Calculated properties

1. Ga3InSe3Te (P3m1), -0.75% biaxial strain in the (0001) plane, indexed on the ordered cell: PBE0 computed widest band gap in the vicinity of the Fermi level 1.983 eV, computed ε(lowest unoccupied) − ε(highest occupied) 1.983 eV
2. I2Li4PbSe2 (P4/mmm): DFT (PBEsol) computed widest band gap in the vicinity of the Fermi level 0.779 eV, computed ε(lowest unoccupied) − ε(highest occupied) 0.779 eV
3. C6Si5Sn (P31m): PBE+D3 computed widest band gap in the vicinity of the Fermi level 2.495 eV, computed ε(lowest unoccupied) − ε(highest occupied) 2.495 eV
4. S2Se4Zr3 (P-3m1): HSE06@PBE computed widest band gap in the vicinity of the Fermi level 1.172 eV, computed ε(lowest unoccupied) − ε(highest occupied) 1.172 eV
5. ordered Si0.5Ge0.5 (Pmma), neutral antisite silicon on the germanium sublattice (Si(Ge)), 32-atom simulation cell: HSE06@PBE computed widest band gap in the vicinity of the Fermi level 0.920 eV, computed ε(lowest unoccupied) − ε(highest occupied) 0.920 eV [experiment: Si0.5Ge0.5 (alloy, amorphous): optical gap = 1.45 eV (film, hydrogenated a-Si,Ge:H, about 50 at.% Ge, glow discharge, Tauc plot)]
6. Ba2O9SrTi3 (P4mm), neutral vacancy on the titanium sublattice (V(Ti)) (site 3 of 3), 30-atom simulation cell: r2SCAN+rVV10 computed widest band gap in the vicinity of the Fermi level 1.995 eV, computed ε(lowest unoccupied) − ε(highest occupied) 0.000 eV
7. ordered Ge0.125Si0.875 (Pmm2), arsenic replacing germanium (As(Ge)), 1/4 substitution: r2SCAN meta-GGA computed widest band gap in the vicinity of the Fermi level 0.584 eV, computed ε(lowest unoccupied) − ε(highest occupied) 0.000 eV
8. Mg5O6Zn (Amm2), lithium replacing magnesium (Li(Mg)) (site 4 of 5), 10% Li doping: DFT (PBEsol) computed widest band gap in the vicinity of the Fermi level 2.629 eV, computed ε(lowest unoccupied) − ε(highest occupied) 0.000 eV
9. I4SSb4Se3 (Pm): optB88-vdW computed widest band gap in the vicinity of the Fermi level 1.226 eV, computed ε(lowest unoccupied) − ε(highest occupied) 1.226 eV
10. In2MoO6 (P-31m), neutral vacancy on the oxygen sublattice (V(O)), 27-atom simulation cell: DFT (PBEsol) computed widest band gap in the vicinity of the Fermi level 1.302 eV, computed ε(lowest unoccupied) − ε(highest occupied) 1.302 eV
11. Al2In3N6Sc (P31m): HSE06+D3(BJ) computed widest band gap in the vicinity of the Fermi level 2.416 eV, computed ε(lowest unoccupied) − ε(highest occupied) 2.416 eV
12. ordered In0.8Ga0.2P (Cm): PBE0@PBE computed widest band gap in the vicinity of the Fermi level 1.705 eV, computed ε(lowest unoccupied) − ε(highest occupied) 1.705 eV [experiment: In0.8Ga0.2P (alloy, F-43m): band gap = 1.54 eV (single crystal, 300 K, direct, absorption)]
13. WSeS, As substituting for Se in a sheet, 8.33% As: DFT (PBEsol) computed widest band gap in the vicinity of the Fermi level 1.735 eV, computed ε(lowest unoccupied) − ε(highest occupied) 0.000 eV
14. ordered Hf0.75Zr0.25O2 (Pmm2), indium replacing hafnium (In(Hf)) (site 1 of 2), 1/6 substitution: HSE06 hybrid DFT computed widest band gap in the vicinity of the Fermi level 5.052 eV, computed ε(lowest unoccupied) − ε(highest occupied) 0.234 eV, cell spin magnetic moment 1 Bohr magnetons, maximum site-projected spin moment 0.221 Bohr magnetons
15. Cd5Te6Zn (P31m), neutral antisite zinc on the cadmium sublattice (Zn(Cd)) (site 2 of 2), 36-atom simulation cell: HSE06@PBE computed widest band gap in the vicinity of the Fermi level 1.647 eV, computed ε(lowest unoccupied) − ε(highest occupied) 1.647 eV
16. ordered ZnS0.75Se0.25 (P3m1), chlorine replacing sulfur (Cl(S)) (site 1 of 3), 1/12 substitution: PBE+SOC computed widest band gap in the vicinity of the Fermi level 1.558 eV, computed ε(lowest unoccupied) − ε(highest occupied) 0.000 eV
17. GeSiO4 (Pmmm): mBJ computed widest band gap in the vicinity of the Fermi level 4.688 eV, computed ε(lowest unoccupied) − ε(highest occupied) 4.688 eV
18. CsK3Br4 (Im-3m), Te substituting for Br, 1 in 16: HSE06@PBE computed widest band gap in the vicinity of the Fermi level 2.607 eV, computed ε(lowest unoccupied) − ε(highest occupied) 1.178 eV, cell spin magnetic moment 1 Bohr magnetons, maximum site-projected spin moment 0.335 Bohr magnetons
19. ordered W0.5Mo0.5S2 (P-3m1): HSE06 hybrid DFT computed widest band gap in the vicinity of the Fermi level 1.286 eV, computed ε(lowest unoccupied) − ε(highest occupied) 1.286 eV [experiment: W0.5Mo0.5S2 (alloy, P63/mmc): band gap = 1.4 eV (photoluminescence at ambient conditions)]
20. CaF2 (Fm-3m), sulfur replacing fluorine (S(F)), 1/32 substitution: r2SCAN0+D4 computed widest band gap in the vicinity of the Fermi level 6.200 eV, computed ε(lowest unoccupied) − ε(highest occupied) 0.000 eV, cell spin magnetic moment 1 Bohr magnetons, maximum site-projected spin moment 0.649 Bohr magnetons [experiment: undoped CaF2 (Fm-3m): band gap = 11.8 eV (indirect)]
21. ordered Ge0.25Si0.75O2 (C2), neutral antisite germanium on the silicon sublattice (Ge(Si)) (site 2 of 2), 24-atom simulation cell: HSE06@PBE computed widest band gap in the vicinity of the Fermi level 6.380 eV, computed ε(lowest unoccupied) − ε(highest occupied) 6.380 eV
22. AlFeO3 (R32): HSE06 hybrid DFT computed widest band gap in the vicinity of the Fermi level 3.960 eV, computed ε(lowest unoccupied) − ε(highest occupied) 3.960 eV, maximum site-projected spin moment 3.932 Bohr magnetons
23. ordered CdSe0.5Te0.5 (R3m), iodine replacing tellurium (I(Te)), -1.2% biaxial strain in the (0001) plane (cubic {111}), 1 in 7 substituted: r2SCAN+D4 computed widest band gap in the vicinity of the Fermi level 0.765 eV, computed ε(lowest unoccupied) − ε(highest occupied) 0.000 eV
24. tetragonal O3SrTi (I4/mcm), neutral antisite titanium on the strontium sublattice (Ti(Sr)), 40-atom simulation cell: B3LYP (remark: doubtful: the moment doesn't fit the electron count, so bands are partly filled on this k-mesh) computed widest band gap in the vicinity of the Fermi level 1.745 eV, computed ε(lowest unoccupied) − ε(highest occupied) 0.000 eV, cell spin magnetic moment 0.750 Bohr magnetons, maximum site-projected spin moment 0.929 Bohr magnetons [experiment: undoped O3SrTi (perovskite, I4/mcm): band gap = 3.26 eV (single crystal, 3 K, optical absorption)]